{"formula": "C9H10ClF2NPd", "sg": "P-1", "xc": "r2SCAN+rVV10", "calculated band gap [eV]": 3.01}
{"formula": "Ca6N3IF2", "sg": "P-3m1, No. 164", "xc": "HSE06", "calculated band gap [eV]": 2.70}
{"formula": "NaIBr3", "sg": "P-1, No. 2", "xc": "HSE06", "calculated band gap [eV]": 2.57}
{"formula": "Tl2Ac2Ti3O10", "sg": "I4/mmm, No. 139", "xc": "HSE06", "calculated band gap [eV]": 2.57}
{"formula": "LaRhBi2", "sg": "C2/c", "xc": "HSE06", "calculated band gap [eV]": 0.00}
{"formula": "CuZn3W4O16", "sg": "P2, No. 3", "xc": "HSE06", "calculated band gap [eV]": 3.13}
{"formula": "BaPdF6", "sg": "R-3, No. 148", "xc": "HSE06", "calculated band gap [eV]": 4.47}
{"formula": "KAgCO3", "sg": "Pcca, No. 54", "xc": "HSE06", "calculated band gap [eV]": 3.78}
{"formula": "CaSn2Bi2", "sg": "R-3m, No. 166", "xc": "HSE06", "calculated band gap [eV]": 0.00}
{"formula": "C4H9N9O5", "sg": "P-1, No. 2", "xc": "HSE06", "calculated band gap [eV]": 2.66}
{"formula": "Nd3TaO7", "sg": "Cmcm, No. 63", "xc": "HSE06", "remark": "4f levels left out", "calculated band gap [eV]": 5.13}
{"formula": "Rh3Ir5", "sg": "Pmm2, No. 25", "xc": "r²SCAN", "calculated band gap [eV]": 0.00}
{"formula": "Sr5Au2O8", "sg": "I4/mmm, No. 139", "xc": "HSE06", "calculated band gap [eV]": 2.98}
{"formula": "Bi4GeSe7", "sg": "P-3m1, No. 164", "xc": "GW (G0W0@r2SCAN)", "calculated band gap [eV]": 0.89}
{"formula": "Sr7H12Br2", "sg": "P-6, No. 174", "xc": "HSE06", "calculated band gap [eV]": 4.79}
{"formula": "KZn3(CO3)4", "sg": "R32, No. 155", "xc": "HSE06", "calculated band gap [eV]": 0.00}
{"formula": "Li4ICl3", "sg": "Pmn21, No. 31", "xc": "HSE06", "calculated band gap [eV]": 6.10}
{"formula": "PtAu2In2Bi2", "sg": "C2/m, No. 12", "xc": "HSE06", "calculated band gap [eV]": 0.00}
{"formula": "SrMoSiO5", "sg": "C2/c, No. 15", "xc": "HSE06", "calculated band gap [eV]": 1.28}
{"formula": "AuInS2", "sg": "R-3m, No. 166", "xc": "HSE06", "calculated band gap [eV]": 1.82}
{"formula": "KErTe2", "sg": "R-3m, No. 166", "xc": "HSE06", "remark": "4f levels left out", "calculated band gap [eV]": 1.95}
{"formula": "CoAuSe4", "sg": "P2/m, No. 10", "xc": "r²SCAN", "calculated band gap [eV]": 0.00}
{"formula": "Ti4V2C3S3", "sg": "C2/c, No. 15", "xc": "HSE06", "calculated band gap [eV]": 0.00}
{"formula": "Ba2W2N5", "sg": "C2/m, No. 12", "xc": "r²SCAN", "calculated band gap [eV]": 0.00}
{"formula": "LaY4As5", "sg": "C2/m, No. 12", "xc": "HSE06", "calculated band gap [eV]": 0.00}
{"formula": "Ag2Te", "sg": "P212121, No. 19", "xc": "HSE06", "calculated band gap [eV]": 0.00, "measured": "Ag2Te (P21/c): band gap 0.06 eV"}
{"formula": "Ra2EuWO6", "sg": "Fm-3m", "xc": "r²SCAN", "calculated band gap [eV]": 0.00}
{"formula": "Na4PbGe2Se6", "sg": "C2, No. 5", "xc": "r2SCAN+rVV10", "calculated band gap [eV]": 1.78}
{"formula": "Pb4SnS5", "sg": "I4/mmm", "xc": "HSE06", "calculated band gap [eV]": 0.38, "measured": "Pb0.8Sn0.2S (alloy, Pnma): band gap 1.22 eV (295 K, diffuse reflectance)"}
{"formula": "Rh6In2C", "sg": "P4/mmm, No. 123", "xc": "r²SCAN", "calculated band gap [eV]": 0.00}
{"formula": "C17H16Cl2N2", "sg": "P-1, No. 2", "xc": "r2SCAN+rVV10", "calculated band gap [eV]": 3.21}
{"formula": "Fe2PtCl8", "sg": "C2/m, No. 12", "xc": "HSE06", "calculated band gap [eV]": 2.94}